CdNi2Br6 in P-31m / DFT-LDA / elastic constant C33 34.47 GPa / elastic constant C44 5.71 GPa / Poisson's ratio (Hill average) 0.317
Ti3V3MoMn in R-3 / DFT (PBEsol) / elastic constant C33 221.1 GPa / elastic constant C44 48.38 GPa / Poisson's ratio (Hill average) 0.445
Mg4Sb2N in I4/mmm, on the lattice of Mg4Bi2N / r2SCAN meta-GGA / elastic constant C33 87.68 GPa / elastic constant C44 17.16 GPa / Poisson's ratio (Hill average) 0.313 / longitudinal speed of sound in a polycrystal 4.515 km/s / transverse speed of sound in a polycrystal 2.356 km/s / elastic Debye temperature 288.0 K
Sc2MnCdC in P4/mmm / r2SCAN meta-GGA (remark: not the ground state; doubtful) / elastic constant C33 360.4 GPa / elastic constant C44 73.89 GPa / Poisson's ratio (Hill average) 0.235 / longitudinal speed of sound in a polycrystal 6.520 km/s / transverse speed of sound in a polycrystal 3.837 km/s / elastic Debye temperature 503.7 K
CdHfO3 in R-3, on the lattice of CaHfO3 / r2SCAN meta-GGA / elastic constant C33 181.0 GPa / elastic constant C44 31.14 GPa / Poisson's ratio (Hill average) 0.351 / longitudinal speed of sound in a polycrystal 4.956 km/s / transverse speed of sound in a polycrystal 2.373 km/s / elastic Debye temperature 334.0 K
Ba2SnBi5 in I4mm / DFT (PBEsol) / elastic constant C33 44.05 GPa / elastic constant C44 23.29 GPa / Poisson's ratio (Hill average) 0.293 / longitudinal speed of sound in a polycrystal 2.573 km/s / transverse speed of sound in a polycrystal 1.392 km/s / elastic Debye temperature 144.7 K
Co2AlGa2 in P-3m1 / r2SCAN meta-GGA / elastic constant C33 349.1 GPa / elastic constant C44 66.77 GPa / Poisson's ratio (Hill average) 0.279 / longitudinal speed of sound in a polycrystal 6.074 km/s / transverse speed of sound in a polycrystal 3.365 km/s / elastic Debye temperature 470.9 K
SrMgAl3 in I-4m2 / DFT (PBEsol) / elastic constant C33 113.7 GPa / elastic constant C44 46.53 GPa / Poisson's ratio (Hill average) 0.200 / longitudinal speed of sound in a polycrystal 6.060 km/s / transverse speed of sound in a polycrystal 3.710 km/s / elastic Debye temperature 428.4 K
PbZrN2 in R-3m / DFT-LDA / elastic constant C33 340.2 GPa / elastic constant C44 91.09 GPa / Poisson's ratio (Hill average) 0.242 / longitudinal speed of sound in a polycrystal 5.772 km/s / transverse speed of sound in a polycrystal 3.368 km/s / elastic Debye temperature 457.7 K
AgGaTe2 in I-42d / DFT (PBEsol) / elastic constant C33 63.39 GPa / elastic constant C44 24.90 GPa / Poisson's ratio (Hill average) 0.336 / longitudinal speed of sound in a polycrystal 3.519 km/s / transverse speed of sound in a polycrystal 1.749 km/s / elastic Debye temperature 188.5 K; vs experiment: longitudinal speed of sound 2.99 km/s, Debye temperature 212 K (chalcopyrite)
Hf2Co2Ag in P4/mbm / HSE06 hybrid DFT / elastic constant C33 291.0 GPa / elastic constant C44 76.54 GPa / Poisson's ratio (Hill average) 0.292 / longitudinal speed of sound in a polycrystal 4.531 km/s / transverse speed of sound in a polycrystal 2.455 km/s / elastic Debye temperature 324.4 K
Ta4InC2As in P-6m2 / HSE06 hybrid DFT / elastic constant C33 328.1 GPa / elastic constant C44 152.0 GPa / Poisson's ratio (Hill average) 0.261 / longitudinal speed of sound in a polycrystal 5.265 km/s / transverse speed of sound in a polycrystal 2.996 km/s / elastic Debye temperature 403.9 K
TlInF6 in R-3 / HSE06 hybrid DFT / elastic constant C33 48.44 GPa / elastic constant C44 28.75 GPa / Poisson's ratio (Hill average) 0.066 / longitudinal speed of sound in a polycrystal 2.634 km/s / transverse speed of sound in a polycrystal 1.796 km/s / elastic Debye temperature 227.1 K
Sc3In3HfSe8 in R-3m / r2SCAN meta-GGA / elastic constant C33 64.85 GPa / elastic constant C44 21.14 GPa / Poisson's ratio (Hill average) 0.231 / longitudinal speed of sound in a polycrystal 3.692 km/s / transverse speed of sound in a polycrystal 2.184 km/s / elastic Debye temperature 240.8 K
Ba3OS2 in P-3m1, P3m1 order with 17% unlike pairs / DFT (PBEsol) / elastic constant C33 79.01 GPa / elastic constant C44 36.39 GPa / highest zone-centre vibration of the computed cell 315.1 cm⁻¹ / energy relative to the P-3m1 order with 33% unlike pairs -0.754 meV/atom / Poisson's ratio (Hill average) 0.302 / longitudinal speed of sound in a polycrystal 4.137 km/s
HgZn3Se4 in I-42m / r2SCAN meta-GGA / elastic constant C33 81.18 GPa / elastic constant C44 34.71 GPa / Poisson's ratio (Hill average) 0.321 / longitudinal speed of sound in a polycrystal 3.941 km/s / transverse speed of sound in a polycrystal 2.023 km/s / elastic Debye temperature 233.4 K